{"compound": "HfSn2SiO8", "space_group": "Cmmm", "system": "P substituting for O (next to 1 Si), 1 in 16", "method": "DFT (PBE)", "computed largest spacing between adjacent energy levels near the Fermi level [eV]": 0.820, "computed E_LUMO − E_HOMO [eV]": 0.820}
{"compound": "Si₅CGe₄", "space_group": "R3m", "method": "DFT (PBEsol)", "mean atomic volume [A^3/atom]": 19.0}
{"compound": "Ru-Rh compound RuRh₃", "space_group": "Pm-3m", "method": "PET-OMAD-S (machine-learned potential)", "θ_D from the mean sound velocity [K]": 534.1, "lab value": "Rh0.75Ru0.25 (alloy, Fm-3m): Debye temperature = 396.9 K (calorimetric, from 1.4 to 4.2 K data, low-temperature specific heat)"}
{"compound": "monoclinic GaAlO₃", "method": "SCAN", "remark": "doubtful: it includes the strain energy of another functional's geometry", "formation enthalpy [eV per atom]": -2.75}
{"compound": "wurtzite-derived zinc silicon nitride (010)", "system": "6.3 Å thick film", "method": "DFT (PBE)", "ionisation energy [eV]": 6.04}
{"compound": "γ-Ge3N4", "space_group": "Fd-3m", "system": "S substituting for N, 1 in 16", "method": "DFT (PBE)", "ΔE_sub [eV]": 2.16}
{"compound": "HfSnO4", "space_group": "Pnc2", "system": "(010) surface, 9.8 Å film", "method": "DFT-LDA", "E_vac − E_CBM [eV]": 5.57}
{"compound": "CaSnSiO₅", "space_group": "C2/c", "method": "DFT-LDA", "mean atomic volume [A^3/atom]": 11.8, "lab value": "volume = 12.17 Å³/atom (diffraction)"}
{"compound": "nickel diantimonide (010)", "space_group": "Pnnm", "system": "9.6 Å thick film", "method": "DFT (PBEsol)", "D(E) averaged from about 0.2 eV below to about 0.2 eV above E_F [states/eV per atom]": 0.551}
{"compound": "Pt₃Se₄Te₂ (100)", "space_group": "C2/m", "system": "10.1 Å thick film", "method": "DFT (PBEsol)", "work function [eV]": 5.29}
{"compound": "rock-salt BaO", "space_group": "Fm-3m", "system": "(001) surface, 11.2 Å film", "method": "rev-vdW-DF2", "ionisation energy [eV]": 3.32, "lab value": "BaO (Fm-3m): ionisation energy = 5 eV (photoemission threshold)"}
{"compound": "HfGeO4", "space_group": "I41/a", "system": "(001) surface, 7.9 Å film", "method": "r2SCAN meta-GGA", "E_vac − E_CBM [eV]": 3.91}